Calculated properties

Y4Sb2PBi in No. 123; TASK; calculated band gap 0.0 eV
calcium silver fluoride (CaAgF3) in No. 161, (11-20)-oriented surface, 11.9-Å-thick slab; HSE06; calculated band gap 4.1 eV
corundum-type vanadium sesquioxide(11-20) slab, 9.5-Å-thick slab; PBEsol; calculated band gap 0.0 eV [measured: bulk V2O3 (C2/c): band gap = 0.6 eV (at an unstated temperature)]
Sr5S4Se in C2/m, (100) surface, 6.1 Å film; LDA; calculated band gap 0.7 eV
CaYIr in F-43m, (110) surface, 16.6 Å film; N12-SX (remark: doubtful: the gap is so narrow that the bands may be crossed or inverted); calculated band gap 0.0 eV
gallium sulfide (Ga3S4) in No. 12; BEEF-vdW; calculated band gap 0.0 eV
gamma′-gallium selenide, free-standing 2D crystal, layer count 3; TASK; calculated band gap 2.4 eV [measured: GaSe (monolayer, P-6m2): band gap = 3.5 eV (monolayer, film, scanning tunnelling spectroscopy)]
strontium lead oxide (Sr3PbO5) in No. 215; PBEsol; calculated band gap 0.6 eV
intermetallic V4W5(010) slab in No. 12, 8.6-Å-thick slab; HSE03; calculated band gap 0.0 eV
SrIn2I4 in C2/m, (100) surface, 12.2 Å film; r2SCAN; calculated band gap 2.7 eV
Sr8RhAu2 in C2/m; r2SCAN+SOC; calculated band gap 0.0 eV
PtHg in P4/mmm; r2SCAN+rVV10; calculated band gap 0.0 eV
TaRu3Ge2, (101) film, about 11 Å thick (on the ordered crystal's own axes), with Pt for the outermost Ru; optB88-vdW; calculated band gap 0.0 eV
Zr5C4N in Immm, (010) surface, 4.6 Å film; PBEsol; calculated band gap 0.0 eV
HgGeS(11-20) slab in No. 156, 5.3-Å-thick slab; HSE06; calculated band gap 1.7 eV
intermetallic BaSr(001) slab in No. 227, 9.6-Å-thick slab; r2SCAN; calculated band gap 0.0 eV
strontium selenate (SrSeO4) in No. 14, (001)-oriented surface, 3.5-Å-thick slab; PBEsol+D3(BJ); calculated band gap 4.2 eV
RbMoPO5Cl(100) slab in No. 129, 12.9-Å-thick slab; HSE06; calculated band gap 2.6 eV
Br4ICl3 in No. 44; PBEsol+D3(BJ); calculated band gap 1.2 eV
intermetallic YNi2Cu4, thin film exposing the (101) face, about 8 Å thick, orientation given in the ordered crystal's axes, with silver in place of the outermost copper; rev-vdW-DF2; calculated band gap 0.0 eV
B1 uranium antimonide; HISS; calculated band gap 0.0 eV [measured: band gap = 0 eV (NaCl type, metallic, no gap)]
intermetallic CaTaIr(101) slab in No. 129, 7.5-Å-thick slab; optPBE-vdW; calculated band gap 0.0 eV
niobium nickel silicide (NbNiSi2) in No. 129; SOGGA; calculated band gap 0.0 eV
intermetallic CoGa2(010) slab in No. 70, 4.3-Å-thick slab; HSE06; calculated band gap 0.0 eV